First-principles data

| compound | symmetry | case | functional | remark | result | measured |
|---|---|---|---|---|---|---|
| BiSr2F2 | No. 139 | (101)-oriented surface, 11.6 Å film | PET-MAD-S 1.6 (machine-learned potential) | - | E_surf 0.67 J/m^2 | - |
| ZnAu3 | No. 187 | (11-20)-oriented surface, 8.7 Å film | DFT-LDA | doubtful | density of states N(E) averaged over approximately EF ± 0.2 eV 0.230 states/eV per atom | - |
| Sc6AsP2Sb2Bi | No. 12 | - | r2SCAN meta-GGA | - | V/N 22.5 Å3/atom | - |
| Sc2MnTiO6 | R3 | Cr substituting for Mn, 1 in 4 | DFT (PBEsol) | - | total spin magnetic moment of the cell 19 μ_B; largest on-site spin moment 4.002 μ_B | - |
| Zr3CAs | Cmcm | (110) surface, 13.3 Å film | DFT (PBEsol) | - | E_surf 2.46 J/m^2 | - |
| NbW3S5Te3 | P3m1 | neutral W-on-Te antisite (site 1 of 3), 36-atom cell, from the pure elements | MS1 | doubtful: it includes the strain energy of another functional's geometry | defect formation enthalpy ΔHf 4.27 eV | - |
| Al11Hf5 | No. 99 | neutral hydrogen at an interstitial site (H_i), 32-atom cell | DFT (PBEsol) | - | density of states N(E) averaged over approximately EF ± 0.4 eV 0.354 states/eV per atom | - |
| Pt2LaGe | No. 62 | (001)-oriented surface, 8.8 Å film | r2SCAN meta-GGA | - | ⟨dNN⟩ 2.632 Å; separation of the film's two opposite outermost atomic planes 7.529 Å; shortest interatomic distance 2.467 Å | - |
| GaAlCaBa2P4 | No. 8 | - | HSE06 hybrid DFT | - | crystal density 3.950 g/cc; ⟨dNN⟩ 2.609 Å; lattice constant a 15.66 Å; b-axis lattice constant 4.024 Å; unit cell dimension c 7.595 Å; angle β between the conventional lattice vectors a and c 109.9 ° | - |
| Mo8W3Nb | No. 65 | (010)-oriented surface, 4.7 Å film | HSE06 hybrid DFT | - | density of states N(E) averaged over approximately EF ± 0.2 eV 1.059 states/eV per atom | - |
| MgYAuCu | F-43m | Pd substituting for Au, 1 in 8 | DFT (PBEsol) | - | density of states N(E) averaged over approximately EF ± 0.4 eV 0.595 states/eV per atom | - |
| PtNi4CuAl6 | P4mm | neutral Al vacancy (next to 6 Al, 2 Cu and 6 Ni), 24-atom cell | DFT (PBEsol) | - | density of states N(E) averaged over approximately EF ± 0.4 eV 0.439 states/eV per atom | - |
| CdZn2Se3 | Cc | (010) surface, 12.3 Å film | r2SCAN meta-GGA | - | E_surf 0.39 J/m^2 | - |
| V2Zr2C3N | No. 12 | - | HSE06 hybrid DFT | - | density of states N(E) averaged over approximately EF ± 0.4 eV 0.257 states/eV per atom | - |
| ZrBaO3 | No. 140 | - | HSE03 | - | calculated largest gap near EF 4.460 eV; calculated E_LUMO − E_HOMO 4.460 eV | ZrBaO3 (cubic perovskite, Pm-3m): band gap = 4.8 eV (powder, UV-visible spectroscopy) |
| L12 MnPt3 | Pm-3m | - | r2SCAN meta-GGA | - | magnetic moment 1.15 μB/atom | net moment = 1.01 μB/atom (give or take 0.08, on a bulk sample) |
| BeMgSe2 | No. 156 | (11-20)-oriented surface, 11.6 Å film | PBE0@PBE | - | electron affinity 2.16 eV | - |
| Co6BSn2 | No. 225 | (111)-oriented surface, 12.9 Å film | r2SCAN meta-GGA | - | vacuum work function 4.34 eV | - |
| In3AgPt2Y3 | No. 189 | (10-10)-oriented surface, 6.7 Å film | r2SCAN meta-GGA | - | vacuum work function 3.42 eV | - |
| Fe3Pt2 | I4/mmm | (001) surface, 9.2 Å film | TM | - | calculated bandgap energy 0.00 eV | - |
| AlCu3Ti2 | No. 65 | (100)-oriented surface, 6.2 Å film | DFT (PBEsol) | - | vacuum work function 4.27 eV | - |
| Ir3MnLa2 | No. 166 | neutral vacancy on the iridium sublattice (V_Ir), 24-atom cell | DFT (PBEsol) | - | density of states N(E) averaged over approximately EF ± 0.4 eV 0.725 states/eV per atom; spin polarization around the Fermi energy -11.38 %; total spin magnetic moment of the cell 11.28 μ_B; largest on-site spin moment 2.937 μ_B | - |
| MgCu2In | P63/mmc | - | r²SCAN+D3(BJ)-ATM | - | formation enthalpy -0.10 eV atom⁻¹ | - |
| ZrSeS | No. 74 | - | DFT (PBEsol) | - | bulk modulus K 40 GPa | - |
| Y4SnC2Bi | P-6m2 | (11-20) surface, 3.6 Å film | r²SCAN+D3(BJ)-ATM | doubtful | density of states N(E) averaged over approximately EF ± 0.2 eV 0.084 states/eV per atom | - |
| Sn2AuLi2 | No. 141 | (001)-oriented surface, 4.9 Å film | r2SCAN meta-GGA | doubtful | density of states N(E) averaged over approximately EF ± 0.2 eV 0.589 states/eV per atom | - |
| GaZr3Se | No. 63 | - | optPBE-vdW | - | density of states N(E) averaged over approximately EF ± 0.4 eV 0.670 states/eV per atom | - |
| Zr3S2Te4 | No. 156 | selenium-for-sulfur substitution (Se_S) (site 1 of 2), 25% Se | r²SCAN+D3(BJ) | - | lattice constant a 3.884 Å; unit cell dimension c 19.53 Å; avg. dopant–NN distance (3 neighbors) 2.683 Å; change in cell volume per atom 0.874 % | - |
| Sc3Ge2 | R-3 | Ta substituting for Sc (13-fold site), 1 in 18 | HSE06 hybrid DFT | - | substitutional energy 1.37 eV | - |
| Tl2CO3 | No. 12 | (001)-oriented surface, 19.2 Å film | DFT (PBEsol) | - | calculated lowest direct band-gap energy E_dir 2.922 eV | - |
| PdZrF6 | R-3 | neutral Zr vacancy, 32-atom cell, from the pure elements | DFT (PBEsol) | - | defect formation enthalpy ΔHf 13.47 eV | - |
| Pt6Mg2B | No. 123 | neutral argon at an interstitial site (Ar_i), 36-atom cell, from the pure elements | r²SCAN+SOC | - | defect formation enthalpy ΔHf 6.26 eV | - |